Simulation summary

Q: What does r2SCAN+rVV10 give for AlGeSe3 (P-31m)?
A: The highest lattice vibrational frequency is 355 1/cm, the maximum ωLO(Γ) is 354 1/cm, the phonon band center is 180 1/cm, the equivalent Debye temperature for the first phonon frequency moment is 345 K, the widest gap in the phonon density of states is 35 1/cm and the ZPVE is 33.5 meV/atom.

Task: estimate the DFT-r2SCAN result for V2RhBaO8 (P-3) (remark: has imaginary modes; may be too low, without LO-TO splitting).
Answer: highest lattice vibrational frequency 937 1/cm

Task: estimate the DFT-r2SCAN result for K2MgMo2O8·2H2O (P-1).
Answer: highest lattice vibrational frequency 3479 1/cm, maximum ωLO(Γ) 3479 1/cm, phonon band center 638 1/cm, equivalent Debye temperature for the first phonon frequency moment 1223 K, widest gap in the phonon density of states 1632 1/cm and ZPVE 118.6 meV/atom

Task: estimate the r2SCAN+U result for Cr2InF6 (C2).
Answer: highest lattice vibrational frequency 578 1/cm, maximum ωLO(Γ) 578 1/cm, phonon band center 256 1/cm, equivalent Debye temperature for the first phonon frequency moment 492 K, widest gap in the phonon density of states 43 1/cm and ZPVE 47.7 meV/atom

Q: What does DFT-r2SCAN give for GaYb (Pm-3m)?
A: The highest lattice vibrational frequency is 148 1/cm, the phonon band center is 98 1/cm, the equivalent Debye temperature for the first phonon frequency moment is 188 K, the widest gap in the phonon density of states is 17 1/cm, the ZPVE is 18.2 meV/atom and the specific heat at constant volume at 298 K is 0.201 J g⁻¹ K⁻¹.

Q: What does DFT-r2SCAN give for SnFeCu2S4 (P-42m) (remark: may be too low, without LO-TO splitting)?
A: The highest lattice vibrational frequency is 355 1/cm.

Task: estimate the r2SCAN+rVV10 result for MnSr2As2 (Ibam).
Answer: highest lattice vibrational frequency 240 1/cm, maximum ωLO(Γ) 239 1/cm, phonon band center 134 1/cm, equivalent Debye temperature for the first phonon frequency moment 257 K, widest gap in the phonon density of states 0 1/cm and ZPVE 24.9 meV/atom

Q: What does DFT-r2SCAN give for MgCuLaSe3 (P21/m)?
A: The highest lattice vibrational frequency is 271 1/cm, the maximum ωLO(Γ) is 271 1/cm, the phonon band center is 138 1/cm, the equivalent Debye temperature for the first phonon frequency moment is 264 K, the widest gap in the phonon density of states is 0 1/cm and the ZPVE is 25.6 meV/atom.

Task: estimate the r2SCAN+rVV10 result for CuInGa4Te8 (P-42m).
Answer: highest lattice vibrational frequency 237 1/cm, maximum ωLO(Γ) 237 1/cm, phonon band center 123 1/cm, equivalent Debye temperature for the first phonon frequency moment 237 K, widest gap in the phonon density of states 6 1/cm and ZPVE 23.0 meV/atom

Q: What does DFT-r2SCAN give for AlBiTeO6 (P-31c)?
A: The highest lattice vibrational frequency is 760 1/cm, the phonon band center is 395 1/cm, the equivalent Debye temperature for the first phonon frequency moment is 757 K, the widest gap in the phonon density of states is 13 1/cm, the ZPVE is 73.4 meV/atom and the specific heat at constant volume at 298 K is 0.354 J g⁻¹ K⁻¹.

Task: estimate the DFT-r2SCAN result for RuSr3O6 (R-3) (remark: may be too low, without LO-TO splitting).
Answer: highest lattice vibrational frequency 684 1/cm

Task: estimate the DFT-r2SCAN result for TiGeSi (Cmcm).
Answer: highest lattice vibrational frequency 381 1/cm, phonon band center 239 1/cm, equivalent Debye temperature for the first phonon frequency moment 458 K, widest gap in the phonon density of states 0 1/cm, ZPVE 44.4 meV/atom and specific heat at constant volume at 298 K 0.448 J g⁻¹ K⁻¹

Task: estimate the DFT-r2SCAN result for GaRbPH (P3m1).
Answer: highest lattice vibrational frequency 1722 1/cm, maximum ωLO(Γ) 1721 1/cm, phonon band center 387 1/cm, equivalent Debye temperature for the first phonon frequency moment 742 K, widest gap in the phonon density of states 809 1/cm and ZPVE 72.0 meV/atom

Q: What does DFT-r2SCAN give for Ba2ZnS2F2 (P-4m2)?
A: The highest lattice vibrational frequency is 374 1/cm, the maximum ωLO(Γ) is 374 1/cm, the phonon band center is 176 1/cm, the equivalent Debye temperature for the first phonon frequency moment is 337 K, the widest gap in the phonon density of states is 0 1/cm and the ZPVE is 32.7 meV/atom.

Task: estimate the r2SCAN+U result for Mo2Y5O12 (Pmn21).
Answer: highest lattice vibrational frequency 801 1/cm, maximum ωLO(Γ) 793 1/cm, phonon band center 344 1/cm, equivalent Debye temperature for the first phonon frequency moment 660 K, widest gap in the phonon density of states 24 1/cm and ZPVE 64.0 meV/atom

In the lab, SrCu2Sb2 (P4/nmm) shows a Debye temperature of 234 K (CaBe2Ge2-type tetragonal, single crystal, calorimetric, low-temperature heat capacity).
Task: estimate the DFT-r2SCAN result for SrCu2Sb2 (P4/nmm).
Answer: highest lattice vibrational frequency 194 1/cm, phonon band center 111 1/cm, equivalent Debye temperature for the first phonon frequency moment 213 K, widest gap in the phonon density of states 27 1/cm, ZPVE 20.6 meV/atom and specific heat at constant volume at 298 K 0.265 J g⁻¹ K⁻¹

Q: What does r2SCAN+rVV10 give for Ca5SrTe6 (C2/m)?
A: The highest lattice vibrational frequency is 224 1/cm, the maximum ωLO(Γ) is 224 1/cm, the phonon band center is 121 1/cm, the equivalent Debye temperature for the first phonon frequency moment is 232 K, the widest gap in the phonon density of states is 10 1/cm and the ZPVE is 22.5 meV/atom.

Task: estimate the DFT-r2SCAN result for RbLuS2O8 (P2/c).
Answer: highest lattice vibrational frequency 1300 1/cm, maximum ωLO(Γ) 1300 1/cm, phonon band center 473 1/cm, equivalent Debye temperature for the first phonon frequency moment 908 K, widest gap in the phonon density of states 285 1/cm and ZPVE 88.1 meV/atom

Task: estimate the DFT-r2SCAN result for InSbO4 (Cmmm).
Answer: highest lattice vibrational frequency 811 1/cm, maximum ωLO(Γ) 811 1/cm, phonon band center 377 1/cm, equivalent Debye temperature for the first phonon frequency moment 723 K, widest gap in the phonon density of states 0 1/cm and ZPVE 70.1 meV/atom

Task: estimate the DFT-r2SCAN result for Ga2BiS4 (P4/nnc).
Answer: highest lattice vibrational frequency 400 1/cm, phonon band center 204 1/cm, equivalent Debye temperature for the first phonon frequency moment 391 K, widest gap in the phonon density of states 52 1/cm, ZPVE 37.9 meV/atom and specific heat at constant volume at 298 K 0.332 J g⁻¹ K⁻¹

Task: estimate the DFT-r2SCAN result for Cd2CaP2 (P-3m1).
Answer: highest lattice vibrational frequency 309 1/cm, maximum ωLO(Γ) 309 1/cm, phonon band center 166 1/cm, equivalent Debye temperature for the first phonon frequency moment 319 K, widest gap in the phonon density of states 17 1/cm and ZPVE 31.0 meV/atom

Task: estimate the DFT-r2SCAN result for GaCd2AgO4 (I-42m) (remark: may be too low, without LO-TO splitting).
Answer: highest lattice vibrational frequency 648 1/cm

Task: estimate the DFT-r2SCAN result for Ir3YB2 (P6/mmm).
Answer: highest lattice vibrational frequency 726 1/cm, phonon band center 241 1/cm, equivalent Debye temperature for the first phonon frequency moment 461 K, widest gap in the phonon density of states 0 1/cm, ZPVE 44.7 meV/atom and specific heat at constant volume at 298 K 0.188 J g⁻¹ K⁻¹

Q: What does r2SCAN+rVV10 give for GeSeS (P21/c)?
A: The highest lattice vibrational frequency is 405 1/cm, the maximum ωLO(Γ) is 405 1/cm, the phonon band center is 199 1/cm, the equivalent Debye temperature for the first phonon frequency moment is 382 K, the widest gap in the phonon density of states is 54 1/cm and the ZPVE is 37.0 meV/atom.

Task: estimate the DFT-r2SCAN result for Mo3Al8 (C2/m) (remark: may be too low, without LO-TO splitting).
Answer: highest lattice vibrational frequency 430 1/cm

Task: estimate the DFT-r2SCAN result for Hf2N2Se (P-3m1).
Answer: highest lattice vibrational frequency 710 1/cm, maximum ωLO(Γ) 661 1/cm, phonon band center 310 1/cm, equivalent Debye temperature for the first phonon frequency moment 596 K, widest gap in the phonon density of states 185 1/cm and ZPVE 57.7 meV/atom

As measured, InAgS2 (chalcopyrite, I-42d) has a Debye temperature of 201 K.
Task: estimate the DFT-r2SCAN result for InAgS2 (R-3m).
Answer: highest lattice vibrational frequency 295 1/cm, maximum ωLO(Γ) 280 1/cm, phonon band center 148 1/cm, equivalent Debye temperature for the first phonon frequency moment 283 K, widest gap in the phonon density of states 0 1/cm and ZPVE 27.5 meV/atom

Q: What does DFT-r2SCAN give for AlLi3SiO5 (Pna21)?
A: The highest lattice vibrational frequency is 1096 1/cm, the maximum ωLO(Γ) is 1096 1/cm, the phonon band center is 483 1/cm, the equivalent Debye temperature for the first phonon frequency moment is 927 K, the widest gap in the phonon density of states is 50 1/cm and the ZPVE is 89.9 meV/atom.

Task: estimate the DFT-r2SCAN result for PtIn2 (Fm-3m).
Answer: highest lattice vibrational frequency 167 1/cm, phonon band center 110 1/cm, equivalent Debye temperature for the first phonon frequency moment 211 K, widest gap in the phonon density of states 0 1/cm, ZPVE 20.5 meV/atom and specific heat at constant volume at 298 K 0.172 J g⁻¹ K⁻¹

Q: What does DFT-r2SCAN give for ThTc2 (P63/mmc)?
A: The highest lattice vibrational frequency is 256 1/cm, the phonon band center is 129 1/cm, the equivalent Debye temperature for the first phonon frequency moment is 247 K, the widest gap in the phonon density of states is 0 1/cm, the ZPVE is 23.9 meV/atom and the specific heat at constant volume at 298 K is 0.169 J g⁻¹ K⁻¹.

Task: estimate the r2SCAN+rVV10 result for Y2CaTe4 (P2/m).
Answer: highest lattice vibrational frequency 220 1/cm, maximum ωLO(Γ) 220 1/cm, phonon band center 116 1/cm, equivalent Debye temperature for the first phonon frequency moment 223 K, widest gap in the phonon density of states 0 1/cm and ZPVE 21.6 meV/atom

Q: What does r2SCAN+U give for NiRuTeO6 (P-31c) (remark: has imaginary modes; may be too low, without LO-TO splitting)?
A: The highest lattice vibrational frequency is 697 1/cm.